1. InGa5As6 (P31m), +3% uniaxial strain along [11-20]: PBEsol mean atomic volume 24 Å^3/atom
2. tetragonal Y$_3$Zn$_2$In (P4/mmm): r2SCAN+SOC mean atomic volume 24 Å^3/atom
3. triclinic MoN$_2$F$_4$ (P$\bar{1}$), 1 GPa: rVV10 mean atomic volume 15 Å^3/atom
4. cubic CuBC$_4$N$_4$ (P$\bar{4}$3m), under uniaxial strain of -1.5% in the [001] direction: PBEsol mean atomic volume 15 Å^3/atom
5. trigonal V$_5$W$_4$ (P$\bar{3}$m1): HISS mean atomic volume 14 Å^3/atom
6. Ti4V4C3N (I4mm): MACE-MPA-0 (machine-learned potential) mean atomic volume 11 Å^3/atom
7. orthorhombic Si$_2$CN$_4$ (Aea2): PBEsol mean atomic volume 13 Å^3/atom
8. BaHfP2O8 (P-3m1), +1.5% biaxial strain in the (0001) plane: MACE-MPA-0 (machine-learned potential) mean atomic volume 16 Å^3/atom
9. trigonal CdSbAs (P3m1): HSE06 mean atomic volume 25 Å^3/atom
10. triclinic AgGaTe$_2$ (P1): PBEsol mean atomic volume 29 Å^3/atom [lab value: AgGaTe2 (I-42d): volume = 29.51 Å³/atom (diffraction)]
11. CsAgCdSe2 (Cmme): r²SCAN mean atomic volume 31 Å^3/atom
12. tetragonal Ti$_2$Mo$_2$Pt (I4/mmm): r²SCAN mean atomic volume 16 Å^3/atom
13. tetragonal HgP$_2$ (I4$_1$22): PET-MAD-S 1.6 (machine-learned potential) mean atomic volume 23 Å^3/atom
14. Ga2AlInAs3Sb (Cm): r²SCAN mean atomic volume 26 Å^3/atom
15. rhombohedral Al$_7$As$_2$Sb$_5$ (R3m), under uniaxial strain of -1% in the [11$\bar{2}$0] direction: r²SCAN mean atomic volume 27 Å^3/atom
16. monoclinic Sc$_2$SiGeO$_7$ (Cm): PBEsol mean atomic volume 12 Å^3/atom
17. In2SnS5 (P1): PBEsol+D3(BJ) mean atomic volume 26 Å^3/atom
18. cubic AlB$_3$N$_4$ (P$\bar{4}$3m): PET-OMAD-S (machine-learned potential) mean atomic volume 7 Å^3/atom
19. orthorhombic CaLaCd$_2$Si$_2$ (Imm2): MACE-MPA-0 (machine-learned potential) mean atomic volume 24 Å^3/atom
20. 1T-Sc$_2$CCl$_2$: LDA mean atomic volume 17 Å^3/atom
21. hexagonal CdTe: r²SCAN mean atomic volume 35 Å^3/atom [lab value: CdTe (F-43m): volume = 34.01 Å³/atom (diffraction)]
22. tetragonal RhIr$_2$ (I4/mmm): LDA mean atomic volume 14 Å^3/atom
23. Sc2Se3 (Fddd): PBEsol mean atomic volume 23 Å^3/atom
24. cubic Ga$_4$Bi$_3$Sb (P$\bar{4}$3m): r²SCAN mean atomic volume 31 Å^3/atom